Computed values

Crystal	Space group	Case	Theory	Result	expt.
O₅Ra₂Y₂	Pbam	(110) face	DFT (r2SCAN)	specific surface energy 0.73 J/m^2	-
spinel Ga₂MgO₄	Fd3̄m	(100) face	band alignment in G0W0 (on r²SCAN's bands)	G₀W₀ ionization energy (IE) of the lowest-energy facet 8.33 eV; EA (G0W0) 2.29 eV	-
tetragonal CdCu₂GeSe₄	-	-	hybrid DFT (HSE06)	calculated Eg^dir 0.93 eV; calculated band gap with SOC 0.85 eV; mass density 5.58 g/cm³; formation energy ΔEcp relative to the most competing phases -13 meV atom⁻¹	band gap 1.14 eV (powder, external quantum efficiency edge), band gap 1.2 eV (α, stannite type), density 5.707 g/cm³ (stannite, 300 K, X-ray)
Hf₂RbSe₆	Immm	-	DFT (r2SCAN)	formation enthalpy -1.30 eV/atom	-
Pt₇Ti	Fm3̄m	-	DFT (r2SCAN)	average volume per atom 15.2 A^3/atom	-
Al₂NbTi₃	P3̄m1	(112̄0) face	DFT (r2SCAN)	specific surface energy 2.07 J/m^2	-
CuIn₂Li₂	R3̄m	(011̄5) face	DFT (r2SCAN)	WF 4.03 eV	-
BNiV	Pnma	-	DFT (r2SCAN)	average volume per atom 9.4 A^3/atom	-
Ag₂CdS₂Se₂Si	C2	-	hybrid DFT (HSE06)	calculated Eg^dir 1.90 eV; calculated band gap with SOC 1.75 eV	-
perovskite CaMnO₃	Pnma	-	r²SCAN+U	mass density 4.61 g/cm³	-
LaN₁₆Pa₁₅	Im3̄m	-	DFT (r2SCAN)	mass density 13.03 g/cm³; formation energy ΔEcp relative to the most competing phases 18 meV atom⁻¹; E_coh per atom 7.22 eV/atom; density of states at the Fermi level 0.57 per eV per atom	-
PbTb₂Te	R3̄m	-	DFT (r2SCAN)	mass density 8.83 g/cm³; formation energy ΔEcp relative to the most competing phases 16 meV atom⁻¹; density of states at the Fermi level 0.16 per eV per atom	-
CrGaNiO₄	P4₁22	-	r²SCAN+U (on a learned potential's structures, which DFT didn't relax again where its forces were small, with any size correction from that potential's own relaxations)	copper interstitial migration energy along the most favorable pathway 0.269 eV	-
Zr4CdC3	P63/mmc	-	DFT (r2SCAN)	shear modulus 86 GPa; Young's modulus 215 GPa	-
CuNbO₃	C2/m	(110) face	r²SCAN+rVV10	specific surface energy 0.74 J/m^2	-
BeCu₂Se₄Sn	I4̄	C in an interstitial position	r²SCAN, against HSE06's band edges	depth of the donor charge transition level from the CBM 1.03 eV; acceptor level above the VBM 1.14 eV; ionization energy of the deepest defect level, measured from the nearer band edge 0.17 eV	-
PdPt₃	I4/mmm	-	DFT (r2SCAN)	average volume per atom 15.2 A^3/atom	-
B₂NbNi	Pnma	-	DFT (r2SCAN)	particle elongation (Gibbs–Wulff construction) 1.03; flatness of the crystal's equilibrium form 1.04; percentage area of the main crystallographic form in the equilibrium habit 29 %; average surface energy γ_avg of the Wulff particle 2.978 J/m^2; E_form (5 nm NP) -0.446 eV/atom; equilibrium crystal shape (ECS) sphericity Ψ 0.95	-
C54 Ge₂Ti	-	-	DFT (r2SCAN)	bulk modulus B 122 GPa	-
AlN₃Zr₆	P2₁/m	-	DFT (r2SCAN)	calculated band gap 0.00 eV	-
C₃Mo₂Sm₂	P2₁/c	neutral C vacancy, C-rich regime	DFT (r2SCAN)	energy of formation 1.97 eV	-
Sr2Pt7Ga12	P-6	interstitial Cl	DFT (r2SCAN)	volume occupied by a single inserted Cl atom 31.7 Å3; difference in total cell magnetic moment (with minus without one interstitial Cl atom) 0.00 μB	-
tetragonal O₂Zr	-	-	r²SCAN+rVV10	magnetic moment 0.00 μB/atom	-
ordered Ga₀.₅Al₀.₅N	Pna2₁	-	r²SCANh	average volume per atom 10.8 A^3/atom	-